r2SCAN predicts that Pb2Y4N3 [P-3m1, no. 164] has an average volume per atom of 19.4 Å³/atom.
r²SCAN+U gives Ca8NbMo7O32 [P-4] an average volume per atom of 12.9 Å³/atom.
r²SCAN+rVV10 gives Ba2CaO2I2 [I4/mmm] an average volume per atom of 26.8 Å³/atom.
r2SCAN gives Mn2IrAu [P4/mmm, no. 123] an average volume per atom of 15.0 Å³/atom.
r2SCAN predicts that Mg4SnTaN6 [C2, no. 5] has an average volume per atom of 10.7 Å³/atom.
r2SCAN gives Sc15Hf7Al13C28 [R3] an average volume per atom of 12.3 Å³/atom.
r²SCAN+rVV10 predicts that PbTi2O6 [C2/m, no. 12] has an average volume per atom of 11.9 Å³/atom.
r2SCAN predicts that Ni20Ga3B6 [Fm-3m, no. 225] has an average volume per atom of 9.7 Å³/atom.
r²SCANh gives LiSrAs [Pnma, no. 62] an average volume per atom of 23.2 Å³/atom. In the lab, it shows a volume of 23.13 Å³/atom (295 K, diffraction).
r2SCAN gives NaSc2Ti4Nb4N11 [P-3m1, no. 164] an average volume per atom of 10.5 Å³/atom.
r2SCAN predicts that KAlSe2 [I4/mcm, no. 140] has an average volume per atom of 26.2 Å³/atom.
r2SCAN predicts that Zr5ZnSn3 [Pnma, no. 62] has an average volume per atom of 22.1 Å³/atom.
r2SCAN predicts that LaV2N4 [Cmcm, no. 63] has an average volume per atom of 10.9 Å³/atom.
r2SCAN predicts that Ba2SrMgTa2O9 [P63/mmc, no. 194] has an average volume per atom of 14.0 Å³/atom.
r2SCAN gives CsGaPo2 [I4/mcm, no. 140] an average volume per atom of 40.5 Å³/atom.
r2SCAN gives Mn8Co13Sb8 [F-43m] an average volume per atom of 14.3 Å³/atom.
r²SCAN+rVV10 gives LaPd4ThS8 [I-4, no. 82] an average volume per atom of 20.2 Å³/atom.
r2SCAN gives Ca14Ti13H2O39 [Pm] an average volume per atom of 11.6 Å³/atom.
r2SCAN predicts that ScRhO3 [Pnma] has an average volume per atom of 10.4 Å³/atom.
r2SCAN gives CaGeO3 [C2/c, no. 15] an average volume per atom of 13.4 Å³/atom. In the lab, CaGeO3 (Pnma) shows a volume of 10.32 Å³/atom (diffraction).
r²SCAN+rVV10 gives KBiO3 [R-3, no. 148] an average volume per atom of 16.8 Å³/atom.
r²SCAN+rVV10 predicts that Ta4WMo2As2 [I4/mmm, no. 139] has an average volume per atom of 16.8 Å³/atom.
PBEsol gives BaLa4Al3Si7 [P-6m2, no. 187] an average volume per atom of 22.5 Å³/atom.
r²SCAN+rVV10 gives NiCuBi [Fm-3m, no. 225] an average volume per atom of 16.7 Å³/atom.
r²SCAN+rVV10 predicts that BaPb4Bi5Cu5O10Se5 [P4/n, no. 85] has an average volume per atom of 18.3 Å³/atom.
HSE06 predicts that double perovskite LiLa2SbO6 has an average volume per atom of 12.9 Å³/atom. In the lab, LiLa2SbO6 (P21/c) shows a volume of 12.81 Å³/atom (diffraction).
r2SCAN gives Zr6Fe9Al2Si [P63/mcm] an average volume per atom of 15.1 Å³/atom.
r2SCAN gives La3Th2Ti2N8 [I4mm, no. 107] an average volume per atom of 15.4 Å³/atom.
PBEsol gives MgRh2Bi [P4/nmm, no. 129] an average volume per atom of 19.5 Å³/atom.
r2SCAN predicts that LiAg3O4 [P2/m, no. 10] has an average volume per atom of 12.9 Å³/atom.
r²SCAN+rVV10 predicts that SnTaS3 [P-1, no. 2] has an average volume per atom of 22.1 Å³/atom.
r²SCAN+U gives TiSnO3 [I4/m, no. 87] an average volume per atom of 14.4 Å³/atom.